Cd1 Cu2 in P63/mmc, -2% uniaxial strain along [11-20]
functional: PBEsol
cell volume per atom: 14.1 Å3/atom

Cd5 Hg1 S6 in P3m1
functional: r2SCAN
cell volume per atom: 25.6 Å3/atom

Ge6 Pb1 Si5 in P3m1
functional: PET-OMat-S (machine-learned potential)
cell volume per atom: 23.5 Å3/atom

scheelite SrWO4 in I41/a
functional: PBEsol
cell volume per atom: 14.4 Å3/atom

Ba2LaNbO6 in C2/m, -1.5% biaxial strain in the (010) plane
functional: r2SCAN
cell volume per atom: 15.9 Å3/atom
experiment: unstrained Ba2LaNbO6 (C2/m): volume 15.61 Å³/atom (300 K, diffraction)

NiAs-type chromium monoantimonide
functional: PBE
cell volume per atom: 20.5 Å3/atom
experiment: volume 19.88 Å³/atom (diffraction)

Se5 Ta1 V1 in I4mm
functional: PBE
cell volume per atom: 37.9 Å3/atom

Ti in Im-3m
functional: LDA
cell volume per atom: 15.9 Å3/atom
experiment: volume 17.68 Å³/atom (298 K, diffraction)

Ba1 Cl2 O2 Zr1 in P4mm
functional: PBEsol
cell volume per atom: 18.7 Å3/atom

ZnSnO2 in P4mm
functional: PBE+D3
cell volume per atom: 16.4 Å3/atom

tetragonal PbTiO3 in P4mm
functional: PBEsol
cell volume per atom: 12.6 Å3/atom
experiment: volume 12.68 Å³/atom (298 K, diffraction)

ordered MgSe0.25Te0.75 in P-4m2, +1.5% biaxial strain in the (100) plane
functional: MACE-MPA-0 (machine-learned potential)
cell volume per atom: 32.9 Å3/atom